crystal; symmetry; case; functional; remark; result; experimental value
In6Al2N5P3; Cm; neutral P vacancy (site 2 of 3), 32-atom cell; DFT (r2SCAN); -; "average outward relaxation of the first-neighbor shell around the defect -0.218 Å; largest displacement magnitude among host-lattice atoms 0.400 Å"; -
ordered CdS₀.₂₅Se₀.₅Te₀.₂₅; R3m; V_{Cd} (q = 0) center (site 5 of 8), supercell size: 48 atoms; DFT (r2SCAN); -; "average outward relaxation of the first-neighbor shell around the defect -0.166 Å; largest displacement magnitude among host-lattice atoms 0.254 Å"; -
kesterite-type CZGS; -; Ti_{Ge} center, 1/4 substitution; DFT (r2SCAN); -; "calculated largest spacing between adjacent energy levels near the Fermi level 1.026 eV; calculated energy separation between the highest filled and lowest empty states 1.026 eV"; undoped Cu2ZnGeS4 (I-4): band gap 2.25 eV (single crystal, spectroscopic ellipsometry at room temperature)
palladium phosphide sulfide; P2₁3; (001) facet, t_film = 5.8 Å; rMS-RPBEl; -; electronic density of states near the Fermi level (within about 0.2 eV) 0.347 states/eV per atom; -
Ba₂Zn; I4/mcm; -; SevenNet-l3i5 (machine-learned potential); -; average volume per atom 43.3 Å^3/atom; -
TaMn₂Ge; Fm3̄m; (110) facet, t_film = 4.2 Å; DFT (r2SCAN); -; calculated Eg 0.00 eV; -
CuMnBiSe₃; P2₁/m; (010) facet, t_film = 3.9 Å; HISS; not the ground state; ionization potential (IP) 5.98 eV; -
TiNbVIr; F-43m; (110) surface, 6.5 Å film; HSE12s; doubtful: it includes the strain energy of another functional's geometry; surface energy per unit area 2.70 J m⁻²; -
nickel sulfarsenide; Pca2₁; (010) facet, t_film = 5.6 Å; BEEF-vdW; -; work function Φ 4.99 eV; -
ordered GaP₀.₅Sb₀.₅; I4̄2d; (110) facet, t_film = 4.1 Å; DFT (r2SCAN); -; ionization potential (IP) 5.40 eV; -
PdNi₅Se₈; I4̄m2; -; hybrid DFT (HSE06); -; electronic density of states near the Fermi level (within about 0.4 eV) 0.419 states/eV per atom; -
CsHgBiF₆; P312; Fᵢ (q = 0) center, 27-atom cell, chemical potentials of the pure elements; SevenNet-l3i5 (machine-learned potential); doubtful; formation energy -1.77 eV; -
Ti₂CoIn; C2/m; (100) facet, t_film = 18.5 Å; DFT (LDA); -; work function Φ 3.03 eV; -
chalcopyrite CuBSe₂; -; Ga_{B} center, 1/8 substitution; PET-OMat-S (machine-learned potential); -; substitution energy -1.03 eV; -
Ca₂Ir₂InSn₃; Cm; -; optPBE-vdW; -; electronic density of states near the Fermi level (within about 0.4 eV) 0.416 states/eV per atom; -
BaTiRhP₂; I4̄m2; -; PET-MAD-S 1.6 (machine-learned potential); -; average volume per atom 21.0 Å^3/atom; -
KPrTe2; R-3m; -; PBEsol+U; -; "electronic density of states near the Fermi level (within about 0.2 eV) 1.121 states/eV per atom; ⟨vF⟩ 0.831 10⁵ m/s; spin polarisation in the vicinity of the Fermi level 90.84 %; maximum local spin moment 2.098 μ_B"; -
Cs₂RbScF₆; -; (110)-oriented slab, around 13 Å in thickness, indices relative to the ordered structure's axes; hybrid DFT (HSE06); -; calculated smallest direct gap 7.370 eV; -
Sr₉Sn₃O₂; P3̄m1; Bi_{Sn} center (site 2 of 2), 1/6 substitution; r²SCAN+SOC; -; substitution energy 0.00 eV; -
Sr₂Ag₂PBi; P3m1; (112̄0) facet, t_film = 6.9 Å; DFT (r2SCAN); -; E_vac − E_CBM 2.77 eV; -
Hf₂VS₆; R3̄; 2D form, thickness of 2 layers; WC; -; total magnetic moment per atom 0.11 μB per atom; -
Sc₃HfPd₄; R3̄m; -; SevenNet-0 (machine-learned potential); -; "elastic stiffness coefficient c44 9.84 GPa; Poisson's ratio νH in the Hill approximation 0.466; aggregate compressional wave velocity VP 3.911 km s⁻¹; isotropic aggregate VS 0.986 km s⁻¹; Debye temperature from elastic constants 127.0 K"; -
YZn₃; Pnma; (001) facet, t_film = 9.9 Å; DFT (LDA); -; electronic density of states near the Fermi level (within about 0.2 eV) 0.696 states/eV per atom; -
Zr₂Ta₃Ge₄; P2₁/c; -; MACE-MPA-0 (machine-learned potential); -; average volume per atom 17.8 Å^3/atom; -